Simulation summary

With GGA-PBE, we obtain for PdPtSi2 (Cc) ((010) plane strained biaxially by +3%) a calculated VBM–CBM gap of 0.00 eV.
With revPBE, we obtain for Pb2SSe (R-3m) a calculated VBM–CBM gap of 0.53 eV. In experiments on PbS0.5Se0.5 (alloy, Fm-3m), the band gap is 0.33 eV (300 K).
Calculations on cubic dirubidium telluride with rSCAN yield a calculated VBM–CBM gap of 2.19 eV. In the lab, Rb2Te (phase not stated) shows a band gap of 3.3 eV.
With DFT-LDA, we obtain for Al2As3In2N (Pm) (+2.4% axial strain in the [100] direction) a calculated VBM–CBM gap of 0.00 eV.
Calculations on beta-GaSe (P63/mmc) (+0.8% biaxial strain in the (0001) plane) with GGA-PBEsol yield a calculated VBM–CBM gap of 0.58 eV. In experiments on unstrained GaSe (P63/mmc), the band gap is 2.0 eV.
With GGA-PBEsol, we obtain for trigonal tellurium (P3_121) (-1.2% axial strain in the [1-100] direction) a calculated VBM–CBM gap of 0.00 eV. Measurements on unstrained Te (P3221) find a band gap of 0.33 eV.
With revPBE, we obtain for AuNiSi4 (P4/mmm) (at a pressure of 6 GPa) a calculated VBM–CBM gap of 0.00 eV.
Calculations on GeSc2Te4 (R3m) with rev-vdW-DF2 yield a calculated VBM–CBM gap of 0.00 eV.
With HSE06@PBE, we obtain for a sheet of PbBi2Se4 (+2% uniaxial strain in its plane, at right angles to a shortest lattice vector) a calculated VBM–CBM gap of 1.28 eV.
With DFT-LDA, we obtain for α-quartz SiO2 (P3221) (-0.5% biaxial strain in the (0001) plane) a calculated VBM–CBM gap of 5.64 eV. Experiment gives unstrained SiO2 (quartz, P3121) a band gap of 9.0 eV (approximate).
Calculations on Ca2NiWO6 (I4/m) with GGA-PBE yield a calculated VBM–CBM gap of 0.72 eV.
Calculations on ordered AlP0.25As0.75 (R3m) ((0001) plane strained biaxially by +1.5%) with PBE0 (remark: doubtful: the k-mesh, or the interpolation on it, may be too coarse) yield a calculated VBM–CBM gap of 2.77 eV.
With HSE06+D4, we obtain for ordered Sr0.5Ca0.5O (R-3m) (+2.4% axial strain in the [0001] direction) a calculated VBM–CBM gap of 4.92 eV.
Calculations on BaHfMoO6 (F-43m) with PBE0@PBE yield a calculated VBM–CBM gap of 3.78 eV.
With PBE0@PBE, we obtain for LaNbO6Pb2 (Pmm2) a calculated VBM–CBM gap of 3.49 eV.
Calculations on BiNa6Sb (P-6m2) (+2% axial strain in the [0001] direction) with PBE0 yield a calculated VBM–CBM gap of 1.13 eV.
With GGA-PBEsol, we obtain for 51R-carborundum (R3m) a calculated VBM–CBM gap of 1.88 eV. Experimentally, SiC (4H, P63mc) has a band gap of 3.26 eV (300 K).
Calculations on In5GaNAs5 (Cm) (+0.75% uniaxial strain along [001]) with DFT-LDA yield a calculated VBM–CBM gap of 0.00 eV.
With PW91, we obtain for GaIn2PSb2 (P3m1) a calculated VBM–CBM gap of 0.00 eV.
Calculations on HfNiSi (F-43m) (+2.25% axial strain in the [001] direction) with GGA-PBEsol yield a calculated VBM–CBM gap of 0.64 eV.
With GGA-PBEsol, we obtain for ordered Ge1.5Si1.5N4 (R-3m) a calculated VBM–CBM gap of 2.58 eV.
Calculations on InGaSSe (P-6m2) (-2% uniaxial strain along [1-100]) with PBE+D3 yield a calculated VBM–CBM gap of 0.66 eV.
With r2SCAN meta-GGA, we obtain for Ga2Ge2Te5 (P-3m1) (in the unit cell of Ge2Sb2Te5) a calculated VBM–CBM gap of 0.00 eV.
With GGA-PBEsol, we obtain for dicobalt germanide (Pnma) ((010) plane strained biaxially by -2%) a calculated VBM–CBM gap of 0.00 eV. As measured, unstrained Co2Ge (hexagonal, P63/mmc) has a band gap of 0 eV (metallic, no gap).
Calculations on HfO2 (P42/nmc) (+2% uniaxial strain along [001]) with GW (G₀W₀@PBE) yield a calculated VBM–CBM gap of 6.18 eV. In the lab, unstrained HfO2 (amorphous) shows a band gap of 5.7 eV (electron energy loss spectroscopy).
With GGA-PBE, we obtain for BeSe2Sn (R-3m) a calculated VBM–CBM gap of 0.00 eV.
Calculations on GeSi7Sn4 (Cm) (uniaxially strained by +2% along [010], zero transverse strain) with r2SCAN meta-GGA yield a calculated VBM–CBM gap of 0.00 eV.
Calculations on GaN3Sc2 (P-3m1) ((0001) plane strained biaxially by -0.5%) with HSE06 hybrid DFT yield a calculated VBM–CBM gap of 1.88 eV.
With DFT-LDA, we obtain for C3Nb4Ta2 (Cm) a calculated VBM–CBM gap of 0.00 eV.
With B3LYP, we obtain for AlN (Fm-3m) (+2% uniaxial strain along [111]) a calculated VBM–CBM gap of 6.04 eV. Experimentally, unstrained AlN (wurtzite, P63mc) has a band gap of 6.2 eV (300 K, direct).
With HSE06@PBE, we obtain for ordered Hf0.2Zr0.8O2 (I4/m) ((001)-plane biaxial strain: +1.5%, cell clamped out of plane) a calculated VBM–CBM gap of 5.20 eV.
Calculations on BiO2Tb2 (I4/mmm) ((100) plane strained biaxially by -3%) with WC yield a calculated VBM–CBM gap of 0.00 eV.